Simulation summary

r²SCAN+rVV10 run on zirconium carbide (P-6m2) finished: mean atomic volume = 13.5 Å3/atom; vs lab value: ZrC (Fm-3m): volume = 12.98 Å³/atom (298 K, diffraction)
GGA-PBE run on CrFeGaZn (P4mm) finished: net magnetization = 1.24 μB per atom
Stillinger-Weber (force field) run on wurtzite zinc selenide (P6_3mc), +1% [0001] uniaxial strain, lateral dimensions fixed finished: strain energy = 0.740 meV per atom, applied uniaxial stress (σ > 0 for tension) = 1.050 GPa
MACE-MPA-0 (machine-learned potential) run on FeNiPd (Imm2), uniaxially strained by -3% along [010] finished: strain energy = 2.510 meV per atom, applied uniaxial stress (σ > 0 for tension) = -1.714 GPa
HSE03 run on ordered GaP0.5As0.5 (P3m1) finished: theoretical E_gap = 1.35 eV; vs lab value: GaP0.5As0.5 (alloy, F-43m): band gap = 2.05 eV
PBEsol+D3 run on K2Li2OI2 (I4/mmm) finished: heat of formation = -1.64 eV per atom
GGA-PBE run on Si4TaTi (F222) finished: D(E) averaged from about 0.2 eV below to about 0.2 eV above E_F = 0.262 states/eV per atom
GGA-PBEsol run on titanium dioxide (P4_2/nmc) finished: density = 4.574 g/cc, mean nearest-neighbour distance = 1.886 Å, unit cell dimension a = 3.361 Å, c-axis lattice parameter = 5.132 Å, mean distance between the titanium site and the 4 closest atoms = 1.886 Å; vs lab value: TiO2 (rutile, P42/mnm): density = 4.26 g/cm³ (specific gravity)
GGA-PBEsol run on bismuth selenide, 2D slab, strained +0.8% along both in-plane axes finished: mean nearest-neighbour distance = 2.774 Å, thickness excluding van der Waals radii = 6.127 Å, shortest Bi–neighbor distance in the first coordination shell = 2.707 Å, longest Bi–neighbour distance in the first coordination sphere = 3.160 Å
GGA-PBEsol run on MgTe (Fm-3m), +1% biaxial strain in the (001) plane finished: theoretical E_g^dir = 2.124 eV; vs lab value: unstrained MgTe (F-43m): band gap = 3.5 eV (quoted in the Experimental column of Table 1)
GGA-PBEsol run on C2SiW (P3m1) finished: heat of formation = 0.23 eV per atom
GGA-PBEsol run on CoNiSi3V (R3m) finished: heat of formation = -0.52 eV per atom
GGA-PBEsol run on Co3NiSi4 (R3) finished: D(E) averaged from about 0.2 eV below to about 0.2 eV above E_F = 0.393 states/eV per atom
GGA-PBE run on Si2TaV (Pmmm), at 5 GPa finished: D(E) averaged from about 0.2 eV below to about 0.2 eV above E_F = 0.566 states/eV per atom
PET-OMAD-S (machine-learned potential) run on gamma-TiCu (P4/nmm) finished: mean atomic volume = 13.8 Å3/atom; vs lab value: volume = 14.22 Å³/atom (diffraction)
GGA-PBE run on AlInO4Zn (R3m), -1% (0001) biaxial strain finished: unit cell dimension a = 3.262 Å, c-axis lattice parameter = 26.18 Å, density = 5.601 g/cc, mean nearest-neighbour distance = 1.965 Å, shortest Al–neighbor distance in the first coordination shell = 1.883 Å, longest Al–neighbour distance in the first coordination sphere = 1.907 Å